First-principles data

AgCoO2 (R-3m), (11-20) surface, 5.7 Å film / DFT-PBEsol / electron affinity (EA) 4.41 eV
ordered GaSe0.5S0.5, 2D sheet / DFT-PBE / electron affinity (EA) 3.98 eV
cassiterite (stannic oxide), (001)-oriented surface, film 8.0 angstroms in thickness / DFT (LDA) / electron affinity (EA) 6.20 eV [observed: SnO2 (P42/mnm): electron affinity = 4.9 eV]
monoclinic Sc5InN6 (C2/m, #12), (100)-oriented surface, film 6.8 angstroms in thickness / DFT-PBEsol / electron affinity (EA) 3.06 eV
reidite (zirconium orthosilicate) (I41/a, #88), (001)-oriented surface, film 8.0 angstroms in thickness / DFT-PBE / electron affinity (EA) 3.34 eV
α-GeSe (Pnma), sheet, 2 layers / rev-vdW-DF2 / electron affinity (EA) 3.70 eV [observed: GeSe (Pnma): electron affinity = 4.27 eV (ionisation energy less the band gap)]
rhombohedral ordered Ga0.5Al0.5N (R-3m, #166), (11-20)-oriented surface, film 8.9 angstroms in thickness / HSE06@PBE / electron affinity (EA) 4.13 eV
tetragonal strontium hafnate, (100)-oriented surface, film 11.4 angstroms in thickness / DFT-PBEsol / electron affinity (EA) 2.10 eV
trigonal Sn2SiGe3 (P3m1, #156), (11-20)-oriented surface, H-passivated thin film, t = 6.3 Å / DFT-PBEsol / electron affinity (EA) 3.51 eV
monoclinic In3GaSe3S (Cm, #8), 2D sheet, 1-layer slab / HSE06@PBE / electron affinity (EA) 4.18 eV
RbSrCO3F, film, in (11-20) orientation,, ca. 8 Å thick / DFT (LDA) / electron affinity (EA) 2.11 eV
cubic InN (indium(III) nitride) (F-43m, #216), (110)-oriented surface, film 7.1 angstroms in thickness / DFT-PBE / electron affinity (EA) 4.65 eV [observed: InN (P63mc): electron affinity = 5.8 eV (approximate)]
monoclinic SnSSe (C2/m, #12), 2D sheet, 2-layer / r²SCAN+rVV10 / electron affinity (EA) 5.31 eV
KLaTiO4 (P4/nmm), (100) surface, 7.6 Å film / DFT-r2SCAN / electron affinity (EA) 1.37 eV
MgGeN2 (P3m1), (11-20) surface, 6.4 Å film / DFT-HSE06 / electron affinity (EA) 3.61 eV
Ga4TeSeS2, sheet / DFT-HSE06 (remark: doubtful) / electron affinity (EA) 3.60 eV
GaN (gallium(III) nitride), (10-10)-oriented surface, film 11.0 angstroms in thickness / DFT (LDA) / electron affinity (EA) 4.22 eV [observed: electron affinity = 4.06 eV ((10-10) face, scanning tunnelling spectroscopy in vacuum)]
tetragonal YSc2N3 (I4/mmm, #139), (110)-oriented surface, film 4.6 angstroms in thickness / DFT-PBEsol / electron affinity (EA) 2.68 eV
orthorhombic GaAl2P3 (Imm2, #44), (010)-oriented surface, film 5.8 angstroms in thickness / HSE06@PBE / electron affinity (EA) 4.79 eV
rhombohedral InAlSe3 (R32, #155), (10-10)-oriented surface, film 3.9 angstroms in thickness / DFT-PBE / electron affinity (EA) 4.54 eV
Ga2S3 (Imm2), (100) surface, 5.4 Å film / DFT-HSE06 / electron affinity (EA) 3.81 eV
tetragonal BeO (beryllia) (P42/mnm, #136), (001)-oriented surface, film 4.0 angstroms in thickness / DFT-PBEsol / electron affinity (EA) 1.96 eV [observed: BeO (P63mc): electron affinity = 1.5 eV]
Sb2BiBrI2 (P21), (100) surface, 8.7 Å film / HSE06@PBE / electron affinity (EA) 3.99 eV
orthorhombic ordered In0.8Ga0.2As (Imm2, #44), (100)-oriented surface, film 8.6 angstroms in thickness / DFT-PBEsol / electron affinity (EA) 3.98 eV